{"compound": "CsMgSb", "space_group": "#129", "method": "r2SCAN+rVV10", "remark": "without LO-TO splitting", "top optical phonon [cm⁻¹]": 259}
{"compound": "ErAgPb", "space_group": "#189", "method": "r²SCAN", "remark": "without LO-TO splitting", "top optical phonon [cm⁻¹]": 138}
{"compound": "BiCr(PO4)2", "space_group": "#164", "method": "r2SCAN+U", "remark": "has imaginary modes; without LO-TO splitting", "top optical phonon [cm⁻¹]": 1126}
{"compound": "CdSbS2Br", "space_group": "#12", "method": "r2SCAN+rVV10", "remark": "without LO-TO splitting", "top optical phonon [cm⁻¹]": 321}
{"compound": "V3PN", "space_group": "Cmcm", "method": "r²SCAN", "remark": "without LO-TO splitting", "top optical phonon [cm⁻¹]": 667}
{"compound": "Y4ZrN5", "space_group": "I4/m", "method": "r²SCAN", "remark": "without LO-TO splitting", "top optical phonon [cm⁻¹]": 504}
{"compound": "weberite-type Na2ZnAlF7", "method": "r²SCAN", "remark": "has imaginary modes; without LO-TO splitting", "top optical phonon [cm⁻¹]": 644}
{"compound": "kurgantaite (SrCaB5O9Cl·H2O)", "method": "r²SCAN", "remark": "without LO-TO splitting", "top optical phonon [cm⁻¹]": 3490}
{"compound": "SrBi2SnO6", "space_group": "#146", "method": "r²SCAN", "remark": "without LO-TO splitting", "top optical phonon [cm⁻¹]": 592}
{"compound": "spinel CoCr2O4", "space_group": "Fd-3m", "method": "PBEsol+U", "remark": "without LO-TO splitting", "top optical phonon [cm⁻¹]": 664, "experiment": "highest zone-centre phonon 687.6 cm⁻¹ (single crystal, 300 K, Raman)"}
{"compound": "MgAl2Te2Se2", "space_group": "#5", "method": "r2SCAN+rVV10", "remark": "without LO-TO splitting", "top optical phonon [cm⁻¹]": 361}
{"compound": "Ho3CuSnS7", "space_group": "P63", "method": "r²SCAN", "remark": "without LO-TO splitting", "top optical phonon [cm⁻¹]": 391}
{"compound": "α-MoB", "method": "r²SCAN", "remark": "without LO-TO splitting", "top optical phonon [cm⁻¹]": 667}
{"compound": "CaNi2O3(O2)", "space_group": "Pmmn", "method": "r2SCAN+U", "remark": "without LO-TO splitting", "top optical phonon [cm⁻¹]": 837}
{"compound": "VMoO5", "space_group": "#8", "method": "r2SCAN+U+rVV10", "remark": "without LO-TO splitting", "top optical phonon [cm⁻¹]": 973}
{"compound": "BaCoNbO5", "space_group": "C2/c", "method": "r2SCAN+U", "remark": "has imaginary modes; without LO-TO splitting", "top optical phonon [cm⁻¹]": 860}
{"compound": "SrPdSn3", "space_group": "#107", "method": "r²SCAN", "remark": "without LO-TO splitting", "top optical phonon [cm⁻¹]": 184}
{"compound": "Ag6SeSF2", "space_group": "#1", "method": "r²SCAN", "remark": "without LO-TO splitting", "top optical phonon [cm⁻¹]": 294}
{"compound": "CsSn2Cl5", "space_group": "I4/mcm", "method": "r2SCAN+rVV10", "remark": "has imaginary modes; without LO-TO splitting", "top optical phonon [cm⁻¹]": 258}
{"compound": "SbTeSe", "space_group": "#12", "method": "r2SCAN+rVV10", "remark": "without LO-TO splitting", "top optical phonon [cm⁻¹]": 228}
{"compound": "thiospinel MnCr2S4", "method": "r²SCAN", "remark": "without LO-TO splitting", "top optical phonon [cm⁻¹]": 376}
{"compound": "Sr6UO8", "space_group": "#225", "method": "r2SCAN+U", "remark": "without LO-TO splitting", "top optical phonon [cm⁻¹]": 551}
{"compound": "Y6N5", "space_group": "#12", "method": "r²SCAN", "remark": "without LO-TO splitting", "top optical phonon [cm⁻¹]": 512}
{"compound": "EuBr2", "space_group": "#85", "method": "r2SCAN+rVV10", "remark": "without LO-TO splitting", "top optical phonon [cm⁻¹]": 162}
{"compound": "Zn2SnSe4", "space_group": "I-42m", "method": "r2SCAN+rVV10", "remark": "without LO-TO splitting", "top optical phonon [cm⁻¹]": 236}
{"compound": "Cs2V5O13", "space_group": "#107", "method": "r2SCAN+U", "remark": "without LO-TO splitting", "top optical phonon [cm⁻¹]": 1036}
{"compound": "Ba5PN5", "space_group": "C2/m", "method": "r²SCAN", "remark": "without LO-TO splitting", "top optical phonon [cm⁻¹]": 800}
{"compound": "CuMn2CrO6", "space_group": "#1", "method": "r2SCAN+U", "remark": "without LO-TO splitting", "top optical phonon [cm⁻¹]": 640}
{"compound": "HoAsS", "space_group": "Pnma", "method": "r²SCAN", "remark": "without LO-TO splitting", "top optical phonon [cm⁻¹]": 271}
{"compound": "CaAl12O19", "space_group": "#194", "method": "r²SCAN", "remark": "has imaginary modes; without LO-TO splitting", "top optical phonon [cm⁻¹]": 891}
{"compound": "C10H10CuN6O6", "space_group": "#2", "method": "r2SCAN+rVV10", "remark": "without LO-TO splitting", "top optical phonon [cm⁻¹]": 3246}
{"compound": "tolovkite (IrSbS)", "space_group": "P213", "method": "r²SCAN", "remark": "without LO-TO splitting", "top optical phonon [cm⁻¹]": 358}